At the PET-OMat-S (machine-learned potential) level, Ni6PtCo2 (space group C2/m) shows a Voigt–Reuss–Hill shear modulus of 91.07 GPa, a Hill Young's modulus E_H of 235.8 GPa, a polycrystalline Poisson's ratio ν (Hill average) of 0.294, a longitudinal sound velocity v_l (polycrystalline) of 5.390 km/s, an isotropic aggregate V_S of 2.909 km/s and a Debye temperature from elastic constants of 429.5 K.
According to PET-OMat-S (machine-learned potential), Nb2TiZrN4 (space group P3m1) has a Voigt–Reuss–Hill shear modulus of 135.8 GPa, a Hill Young's modulus E_H of 350.2 GPa, a c11 of 492.7 GPa, a c12 of 182.2 GPa, a c13 of 153.7 GPa and a c33 of 527.6 GPa.
According to PET-MAD-S 1.6 (machine-learned potential), Cu2SiTe3 (space group Cm) has a Voigt–Reuss–Hill shear modulus of 24.11 GPa, a Hill Young's modulus E_H of 63.29 GPa, a polycrystalline Poisson's ratio ν (Hill average) of 0.312, a longitudinal sound velocity v_l (polycrystalline) of 3.938 km/s, an isotropic aggregate V_S of 2.057 km/s and a Debye temperature from elastic constants of 230.9 K.
According to DFT (r2SCAN), inverse Heusler AlCoFe2 (remark: doubtful) has a Voigt–Reuss–Hill shear modulus of 58.67 GPa, a Hill Young's modulus E_H of 157.3 GPa, a c11 of 187.2 GPa, a c12 of 153.5 GPa, a c44 of 125.8 GPa and a polycrystalline Poisson's ratio ν (Hill average) of 0.341.
At the DFT (r2SCAN) level, BeLiNaGeSe4 (space group I-4) shows a Voigt–Reuss–Hill shear modulus of 14.77 GPa, a Hill Young's modulus E_H of 39.25 GPa, a c11 of 71.32 GPa, a c12 of 25.99 GPa, a c13 of 32.78 GPa and a c33 of 36.83 GPa.
According to SevenNet-0 (machine-learned potential), AuIn3Sr4N4 (space group I4mm) has a Voigt–Reuss–Hill shear modulus of 25.39 GPa, a Hill Young's modulus E_H of 66.52 GPa, a highest Γ-point phonon frequency of the simulation cell of 479.8 1/cm, a SrInN–SrAuN mixing energy (P4/nmm endmembers as reference) of -46.53 meV per atom, a polycrystalline Poisson's ratio ν (Hill average) of 0.310 and a longitudinal sound velocity v_l (polycrystalline) of 3.794 km/s.
According to PET-OMat-S (machine-learned potential), Pb4SnSe4Te (space group Cm) has a Voigt–Reuss–Hill shear modulus of 20.57 GPa, a Hill Young's modulus E_H of 52.45 GPa, a polycrystalline Poisson's ratio ν (Hill average) of 0.275, a longitudinal sound velocity v_l (polycrystalline) of 2.966 km/s, an isotropic aggregate V_S of 1.651 km/s and a Debye temperature from elastic constants of 175.0 K. When Pb0.8Sn0.2Se0.8Te0.2 (alloy, Fm-3m) is measured, the Debye temperature is 189.3 K (from elastic constants, from measured sound speeds).
At the MACE-MPA-0 (machine-learned potential) level, Al4NiCo5Ta2 (space group I4/mmm) shows a Voigt–Reuss–Hill shear modulus of 81.03 GPa, a Hill Young's modulus E_H of 212.9 GPa, a highest Γ-point phonon frequency of the simulation cell of 347.7 1/cm, a TaCo3Al2–TaNi3Al2 mixing energy (P4/mmm endmembers as reference) of 0.464 meV per atom, a polycrystalline Poisson's ratio ν (Hill average) of 0.314 and a longitudinal sound velocity v_l (polycrystalline) of 5.743 km/s.
According to PET-OMat-S (machine-learned potential), VPt12Zn3 (space group P4/mmm) has a Voigt–Reuss–Hill shear modulus of 70.74 GPa, a Hill Young's modulus E_H of 190.6 GPa, a c11 of 275.4 GPa, a c12 of 176.1 GPa, a c13 of 175.4 GPa and a c33 of 262.9 GPa.
At the PET-OMat-S (machine-learned potential) level, Ni7As2Te (space group I4/mmm) shows a Voigt–Reuss–Hill shear modulus of 31.24 GPa, a Hill Young's modulus E_H of 87.57 GPa, a c11 of 214.4 GPa, a c12 of 97.96 GPa, a c13 of 132.9 GPa and a c33 of 175.5 GPa.
At the PET-OMat-S (machine-learned potential) level, HfIr5Al4 (space group P4/mmm) shows a Voigt–Reuss–Hill shear modulus of 107.5 GPa, a Hill Young's modulus E_H of 278.1 GPa, a c11 of 398.4 GPa, a c12 of 116.6 GPa, a c13 of 152.6 GPa and a c33 of 377.7 GPa.
According to MACE-MPA-0 (machine-learned potential), TlHgCsCl6 (space group P312) has a Voigt–Reuss–Hill shear modulus of 2.82 GPa, a Hill Young's modulus E_H of 7.59 GPa, a c11 of 21.74 GPa, a c12 of 14.97 GPa, a c13 of 4.15 GPa and a c33 of 5.81 GPa.
According to PET-OMat-S (machine-learned potential), Sn2Si4GeC (space group Pm) has a Voigt–Reuss–Hill shear modulus of 38.91 GPa, a Hill Young's modulus E_H of 99.27 GPa, a highest Γ-point phonon frequency of the simulation cell of 632.8 1/cm, a Sn2Ge5C–Sn2Si5C mixing energy (Pm endmembers as reference) of -5.719 meV per atom, a polycrystalline Poisson's ratio ν (Hill average) of 0.276 and a H_V (empirical estimate) of 5.876 GPa.
At the rigid-ion Morse (force field) level, Ca4SiGeO8 (space group Cmmm) shows a Voigt–Reuss–Hill shear modulus of 78.52 GPa, a Hill Young's modulus E_H of 204.0 GPa, a highest Γ-point phonon frequency of the simulation cell of 976.3 1/cm, a Ca2SiO4–Ca2GeO4 mixing energy (I4/mmm endmembers as reference) of 0.072 meV per atom, a polycrystalline Poisson's ratio ν (Hill average) of 0.299 and a longitudinal sound velocity v_l (polycrystalline) of 8.210 km/s.
At the vdW-DF-C09 level, InKCl3 (space group R-3) shows a Voigt–Reuss–Hill shear modulus of 3.65 GPa, a Hill Young's modulus E_H of 10.34 GPa, a c11 of 40.02 GPa and a c12 of 24.56 GPa.
According to DFT (r2SCAN), ordered Al0.5In0.5N (space group P4/mmm) has a Voigt–Reuss–Hill shear modulus of 143.2 GPa, a Hill Young's modulus E_H of 353.2 GPa, an InN–AlN mixing energy (Fm-3m endmembers as reference) of 323.0 meV per atom, a polycrystalline Poisson's ratio ν (Hill average) of 0.233, a longitudinal sound velocity v_l (polycrystalline) of 7.921 km/s and an isotropic aggregate V_S of 4.672 km/s.
According to MACE-MPA-0 (machine-learned potential), Cu4NiPtCo2 (space group P3m1) has a Voigt–Reuss–Hill shear modulus of 60.79 GPa, a Hill Young's modulus E_H of 162.0 GPa, a c11 of 282.3 GPa, a c12 of 156.4 GPa, a c13 of 81.88 GPa and a c33 of 261.1 GPa.
At the SevenNet-0 (machine-learned potential) level, AgIn12Bi6 (space group R-3) (remark: doubtful: it relaxed to a cell whose proportions differ from the given one's by over 8%) shows a Voigt–Reuss–Hill shear modulus of 2.25 GPa, a Hill Young's modulus E_H of 6.60 GPa, a c11 of 36.49 GPa, a c12 of 33.33 GPa, a c13 of 29.90 GPa and a c33 of 37.27 GPa.
According to PET-OMAD-S (machine-learned potential), ZnSr2NP (space group P21/m) has a Voigt–Reuss–Hill shear modulus of 33.04 GPa, a Hill Young's modulus E_H of 82.73 GPa, a polycrystalline Poisson's ratio ν (Hill average) of 0.252, a longitudinal sound velocity v_l (polycrystalline) of 4.708 km/s, an isotropic aggregate V_S of 2.711 km/s and a Debye temperature from elastic constants of 324.4 K.
At the MACE-MPA-0 (machine-learned potential) level, Ru4Mn4Ti4ZrHf3 (space group P-43m) shows a Voigt–Reuss–Hill shear modulus of 78.01 GPa, a Hill Young's modulus E_H of 202.5 GPa, a highest Γ-point phonon frequency of the simulation cell of 257.2 1/cm, a ZrTiMnRu–HfTiMnRu mixing energy (F-43m endmembers as reference) of 0.010 meV per atom, a polycrystalline Poisson's ratio ν (Hill average) of 0.298 and a longitudinal sound velocity v_l (polycrystalline) of 5.288 km/s.
According to B3LYP, post-perovskite SnCaO3 has a Voigt–Reuss–Hill shear modulus of 68.80 GPa, a Hill Young's modulus E_H of 176.8 GPa, a polycrystalline Poisson's ratio ν (Hill average) of 0.285, a longitudinal sound velocity v_l (polycrystalline) of 6.457 km/s, an isotropic aggregate V_S of 3.541 km/s and a Debye temperature from elastic constants of 506.2 K. In the lab, SnCaO3 (Pnma) shows a shear modulus of 88 GPa (powder, ultrasonic interferometry). In the lab, SnCaO3 (orthorhombic, Pnma) shows a longitudinal speed of sound of 6.97 km/s (polycrystal). In the lab, SnCaO3 (perovskite structure, Pnma) shows a transverse speed of sound of 3.87 km/s (polycrystal).
According to PET-OMat-S (machine-learned potential), Sn2Al2Ba (space group I4/mmm) has a Voigt–Reuss–Hill shear modulus of 9.43 GPa, a Hill Young's modulus E_H of 26.10 GPa, a c11 of 57.86 GPa, a c12 of 29.24 GPa, a c13 of 31.02 GPa and a c33 of 42.58 GPa.
According to MACE-MPA-0 (machine-learned potential), Pt2PdSb2 (space group R-3m) has a Voigt–Reuss–Hill shear modulus of 16.32 GPa, a Hill Young's modulus E_H of 46.72 GPa, a c11 of 125.3 GPa, a c12 of 112.8 GPa, a c13 of 96.18 GPa and a c33 of 168.9 GPa.
At the DFT (PBEsol) level, In2Ga3As4Sb (space group I-4m2) shows a Voigt–Reuss–Hill shear modulus of 29.83 GPa, a Hill Young's modulus E_H of 76.54 GPa, a c11 of 102.9 GPa, a c12 of 28.92 GPa, a c13 of 44.66 GPa and a c33 of 86.76 GPa.
According to EAM (force field), Ti4Cu2AlPt3 (space group Amm2) has a Voigt–Reuss–Hill shear modulus of 35.74 GPa, a Hill Young's modulus E_H of 98.50 GPa, a highest Γ-point phonon frequency of the simulation cell of 296.5 1/cm, a Ti2CuAl2–Ti2CuPt2 mixing energy (I4mm endmembers as reference) of 26.33 meV per atom, a polycrystalline Poisson's ratio ν (Hill average) of 0.378 and a longitudinal sound velocity v_l (polycrystalline) of 4.242 km/s.
At the MACE-MPA-0 (machine-learned potential) level, SnNbTaO6 (space group C2) shows a Voigt–Reuss–Hill shear modulus of 43.73 GPa, a Hill Young's modulus E_H of 113.3 GPa, a highest Γ-point phonon frequency of the simulation cell of 841.7 1/cm, a Ta2SnO6–Nb2SnO6 mixing energy (C2/c endmembers as reference) of 0.915 meV per atom, a polycrystalline Poisson's ratio ν (Hill average) of 0.295 and a longitudinal sound velocity v_l (polycrystalline) of 4.762 km/s.
According to HSE06+D3, Al4Se3SCl4 (space group P3m1) has a Voigt–Reuss–Hill shear modulus of 10.77 GPa, a Hill Young's modulus E_H of 27.39 GPa, a c11 of 78.34 GPa, a c12 of 22.45 GPa, a c13 of 3.12 GPa and a c33 of 17.62 GPa.
At the PET-OMat-S (machine-learned potential) level, CoMgK2H6 (space group P-3m1) shows a Voigt–Reuss–Hill shear modulus of 14.44 GPa, a Hill Young's modulus E_H of 34.34 GPa, a c11 of 30.11 GPa, a c12 of 6.07 GPa, a c13 of 1.44 GPa and a c33 of 109.9 GPa.
At the DFT (PBEsol) level, SnPd2BaSb (space group P21/m) shows a Voigt–Reuss–Hill shear modulus of 24.45 GPa, a Hill Young's modulus E_H of 66.71 GPa, a polycrystalline Poisson's ratio ν (Hill average) of 0.364, a longitudinal sound velocity v_l (polycrystalline) of 3.709 km/s, an isotropic aggregate V_S of 1.713 km/s and a Debye temperature from elastic constants of 200.5 K.
At the PET-OMAD-S (machine-learned potential) level, Zn3CdMgTe5 (space group Cm) shows a Voigt–Reuss–Hill shear modulus of 17.75 GPa, a Hill Young's modulus E_H of 46.88 GPa, a polycrystalline Poisson's ratio ν (Hill average) of 0.320, a longitudinal sound velocity v_l (polycrystalline) of 3.547 km/s, an isotropic aggregate V_S of 1.823 km/s and a Debye temperature from elastic constants of 195.2 K.
At the MACE-MPA-0 (machine-learned potential) level, SrMg2Zn2O5 (space group C2/m) shows a Voigt–Reuss–Hill shear modulus of 37.37 GPa, a Hill Young's modulus E_H of 99.13 GPa, a highest Γ-point phonon frequency of the simulation cell of 555.2 1/cm, a polycrystalline Poisson's ratio ν (Hill average) of 0.326, a longitudinal sound velocity v_l (polycrystalline) of 5.447 km/s and an isotropic aggregate V_S of 2.766 km/s.
At the PET-OMAD-S (machine-learned potential) level, La3NTeSe (space group P21/m) shows a Voigt–Reuss–Hill shear modulus of 21.87 GPa, a Hill Young's modulus E_H of 56.64 GPa, a polycrystalline Poisson's ratio ν (Hill average) of 0.295, a longitudinal sound velocity v_l (polycrystalline) of 3.555 km/s, an isotropic aggregate V_S of 1.917 km/s and a Debye temperature from elastic constants of 205.9 K.